Computed values

r²SCAN run on Mg2Zn2S3Se (Cm, No. 8), 4 + 4 superlattice finished: volume = 21.8 Å3/atom
PET-OMat-S (machine-learned potential) run on HfTiTa2Nb2C6 (P3m1, No. 156), 1 + 1 superlattice finished: volume = 11.3 Å3/atom
PET-OMAD-S+D3(BJ) (machine-learned potential) run on Al2Ga2PAs2Sb (Cm, No. 8), 2 + 2 superlattice finished: volume = 22.9 Å3/atom
GGA-PBEsol run on In6N2P2SbAs (P3m1, No. 156), 2 + 2 superlattice finished: volume = 24.0 Å3/atom
SevenNet-l3i5 (machine-learned potential) run on AlInPAs (R3m, No. 160) finished: volume = 25.1 Å3/atom
GGA-PBE run on NiAuMgZn (P4/mmm), 2 + 2 superlattice finished: volume = 15.1 Å3/atom
DFT-LDA run on Ge4SSe3 (Pm, No. 6) finished: volume = 21.0 Å3/atom
EAM (force field) run on TiAu (P-3m1, No. 164), 4 + 4 superlattice finished: volume = 17.6 Å3/atom; vs measured: TiAu (Pm-3m): volume = 17.23 Å³/atom (diffraction)
MACE-MPA-0 (machine-learned potential) run on CoNi3Al8 (C2/m) finished: volume = 15.2 Å3/atom
EAM (force field) run on fcc Ag finished: volume = 17.1 Å3/atom; vs measured: volume = 17.05 Å³/atom (293 K, diffraction)
GGA-PBE run on ZrSnS2Se2 (P2221, No. 17), 2 + 2 superlattice finished: volume = 33.7 Å3/atom
GGA-PBE run on AlGaN2 (Pmn21, No. 31), 4 + 4 superlattice finished: volume = 11.2 Å3/atom
MACE-MPA-0 (machine-learned potential) run on SnSi3 (P3m1, No. 156) finished: volume = 24.0 Å3/atom
PET-OMat-S (machine-learned potential) run on PrTaTe (P4/nmm, No. 129) finished: volume = 24.9 Å3/atom
EAM (force field) run on FeCoNi (Pmc21, No. 26), 2 + 2 superlattice finished: volume = 11.2 Å3/atom
GGA-PBE run on Cd2AsCl (P3m1, No. 156) finished: volume = 31.6 Å3/atom
MACE-MPA-0 (machine-learned potential) run on Ba2ZrTiO6 (Pmm2) finished: volume = 14.5 Å3/atom
PW91 run on MgZnO2 (P4/mmm, No. 123) finished: volume = 9.9 Å3/atom
GGA-PBE run on Ba2Sr2TeSe3 (P4/mmm, No. 123), 1 + 1 superlattice finished: volume = 36.1 Å3/atom
PET-MAD-S 1.6 (machine-learned potential) run on NiSi2 (Fm-3m) finished: volume = 12.9 Å3/atom; vs measured: volume = 13.17 Å³/atom (diffraction)
PET-OMat-S (machine-learned potential) run on WMoCSi (P3m1, No. 156) finished: volume = 12.6 Å3/atom
PET-OMat-S (machine-learned potential) run on Hf2Zr2NbVN6 (P3m1, No. 156), 2 + 2 superlattice finished: volume = 11.3 Å3/atom
GGA-PBEsol run on ScInO3 (P3m1, No. 156), 1 + 1 superlattice finished: volume = 11.7 Å3/atom
Stillinger-Weber (force field) run on Cd4S3Se (Amm2, No. 38) finished: volume = 25.5 Å3/atom
DFT-LDA run on K4Cl2IBr (P2/m, No. 10), 3 + 3 superlattice finished: volume = 31.9 Å3/atom
PBEsol+D3(BJ) run on zinc-blende GaP finished: volume = 20.1 Å3/atom; vs measured: volume = 20.24 Å³/atom (diffraction)
GFN1-xTB (tight binding) run on WMoSe2S2 (P-6m2), 2 + 2 superlattice (remark: doubtful: it relaxed to a cell whose proportions differ from the given one's by over 8%) finished: volume = 18.2 Å3/atom
GGA-PBEsol run on cubic CsSnBr3 (Pm-3m, No. 221) finished: volume = 38.1 Å3/atom
GGA-PBEsol run on ZnCdSeTe (P3m1, No. 156), 4 + 4 superlattice finished: volume = 27.9 Å3/atom
PET-OMAD-S (machine-learned potential) run on Ti2Mo2CN (Imm2, No. 44) finished: volume = 12.2 Å3/atom
GGA-PBEsol run on Ti4AlInN2 (P-6m2, No. 187), 1 + 1 superlattice finished: volume = 13.5 Å3/atom
GGA-PBEsol run on HfTiNbN3 (P3m1, No. 156) finished: volume = 10.4 Å3/atom